Simulation summary

| crystal | symmetry | system | method | remark | result | experiment |
|---|---|---|---|---|---|---|
| Zn2Ga2O5 | Cmc21 | - | r²SCAN | - | ΔE_f -1.9 eV/atom | - |
| monoclinic Cs₂AgCu₂Fe₂TaSe₈ | P2 | - | r²SCAN | - | crystal density 4.75 g/cm^3; energy relative to the most stable decomposition products 50 meV per atom; cohesive energy per atom 3.83 eV/atom | - |
| Ti6Cr6SnGe5 | P-62m | - | r²SCAN | - | V/N 16 Å^3/atom | - |
| tetragonal Ti₄CrMnInAl | P4/mmm | - | r²SCAN | - | V/N 16 Å^3/atom | - |
| orthorhombic Bi₂CuInO₆ | Pbca | - | HSE06+D3 | - | ΔE_f -1.1 eV/atom | - |
| Cs4(CN)Br3 | R3m | - | diffusion Monte Carlo on cohesion (with LDA's fixed nodes) | - | diffusion Monte Carlo cohesive energy 3.70 eV/atom | - |
| Zr2FePd | Fm-3m | - | r²SCAN | the magnetic order is undecided | net magnetic moment μ 0.2 Bohr magnetons per atom | - |
| monoclinic Zn₅Mn₃O₈ | Pm | - | r2SCAN+U | - | V/N 12 Å^3/atom | - |
| orthorhombic Mn₂Pd | Cmmm | - | r²SCAN | - | compression modulus 117 GPa | - |
| orthorhombic Ru₅PdGa₆ | Immm | (123) surface | r²SCAN | - | surface formation energy 1.8 J m-2 | - |
| BiPt3O4 | Pm-3n | - | GGA-PBEsol | - | shear modulus 21 GPa; Young's modulus of elasticity 60 GPa | - |
| AgBSe2 | I-42d | - | HSE | - | theoretical energy band gap 2.6 eV | - |
| rhombohedral (CO₂)₃(Cl₂) | R3̄c | (123̄2) surface | r²SCAN | - | surface formation energy 0.0 J m-2 | - |
| MoPt3P5 | Pca21 | - | r2SCAN+rVV10 | - | crystal density 9.97 g/cm^3; energy relative to the most stable decomposition products 129 meV per atom; cohesive energy per atom 5.28 eV/atom; total DOS at the Fermi energy 0.14 per eV per atom | - |
| monoclinic Al₃SbO₆ | P2₁/m | - | r2SCAN+rVV10 | - | net magnetic moment μ 0.0 Bohr magnetons per atom | - |
| Nd2Tb4O8(O2) | C2/m | - | r²SCAN | - | ΔE_f -3.5 eV/atom | - |
| trigonal Cu₃Si₂Bi₃ | P3̄1m | - | r2SCAN+rVV10 | - | ΔE_f 0.3 eV/atom | - |
| MgSe | Pnma | - | r²SCAN | - | net magnetic moment μ 0.0 Bohr magnetons per atom | - |
| β-manganese dioxide | P4₂/mnm | - | r2SCAN+U | - | largest local moment 2.52 μB; μ_0M 0.00 T; min(E_non-FM) − E_FM -31 meV per magnetic atom | ordered moment = 2.34 μB (rutile, for Mn, neutron scattering) |
| tetragonal potassium oxide | I4₁/amd | - | r²SCAN | - | ΔE_f -1.1 eV/atom | K2O (crIII): formation enthalpy = -361.7 kJ/mol (298.15 K) |
| orthorhombic Sr₂Sc₂O₅ | Ima2 | - | r²SCAN | - | crystal density 4.28 g/cm^3; energy relative to the most stable decomposition products 32 meV per atom; cohesive energy per atom 6.34 eV/atom | - |
| hexagonal Tc₄Os₃Al | P6̄m2 | - | r²SCAN | - | net magnetic moment μ 0.0 Bohr magnetons per atom | - |
| hexagonal copper gallium oxide | P6̄m2 | nonmagnetic calculation | r2SCAN+U | - | theoretical energy band gap 0.0 eV | CuGaO2 (delafossite): optical gap = 3.6 eV (direct absorption edge) |
| La2PdSiO6 | P2/m | - | r²SCAN | - | ΔE_f -2.9 eV/atom | - |